DFT results

DFT (r2SCAN) predicts that Mg3Al2P4 (magnesium aluminum phosphide) in C2/c has a bulk modulus of 56 GPa.
DFT (PBEsol) predicts that intermetallic Pt4Cu3 in I4/mmm has an energy of formation of -0.08 eV per atom.
DFT (r2SCAN) gives ordered Si1.5Ge0.5C3 in Cm ([100] axis strained uniaxially by -2.4%) a volume of 9.7 Å³ per atom.
DFT (PBEsol) gives intermetallic Ni4Co2AuIn3 in Pm (+0.75% equibiaxial strain in (001)) a longest distance from Co to its first shell of neighbours of 3.033 Å and a strain normal to the (001) plane of -1.062 %.
DFT (PBEsol) predicts that KVN2 (potassium vanadium nitride) in Fd-3m has a volume of 17.2 Å³ per atom.
DFT (r2SCAN) predicts that Rh5Sn3 in Cmmm (-3.6% biaxial strain in the (001) plane) has a density of states within about 0.2 eV of the Fermi level of 0.608 states/eV per atom and a mean in-plane stress, positive in tension of -12.13 GPa.
PET-OMat-S (machine-learned potential) predicts that KBrI6 in R-3m (remark: doubtful: it relaxed to a cell whose proportions differ from the given one's by over 8%) has a volume of 51.6 Å³ per atom.
DFT (r2SCAN) gives Li3BiSe4 (lithium bismuth selenide) in I4/mmm an energy of formation of -0.74 eV per atom.
SCAN predicts that Cd2ZnO3 (cadmium zinc oxide) in P-3m1 has a calculated band gap of 0.23 eV.
hybrid DFT (HSE06) predicts that PbSnZn2Te4 (lead tin zinc telluride) in R3m has a calculated band gap of 0.00 eV.
optB88-vdW gives Na2Li2RhO4 (sodium lithium rhodium oxide) in C2/m a density of states within about 0.2 eV of the Fermi level of 0.414 states/eV per atom, a spin polarisation near the Fermi level of -87.15 % and a largest spin moment on one atom of 0.544 μB.
DFT (PBEsol) predicts that AgAl in Cmmm has a volume of 18.9 Å³ per atom. Measurements on AgAl (R-3m) find a volume of 17.18 Å³/atom (diffraction).
MACE-MPA-0 (machine-learned potential) predicts that intermetallic LiSc2Ni in P4/mmm has a bulk modulus of 33 GPa.
DFT (r2SCAN) predicts that Ba2NiAg3Si2 (barium nickel silver silicide) in P3m1 (in the unit cell of Ba2NiCu3Si2) has a bulk modulus of 100 GPa.
DFT (LDA) gives ordered Sn0.5625Si0.4375 in P3m1 (under an applied pressure of 2 GPa) a density of states within about 0.4 eV of the Fermi level of 0.177 states/eV per atom.
hybrid DFT (HSE06) gives Ga7Sb3As4 in R3m a calculated band gap of 0.16 eV.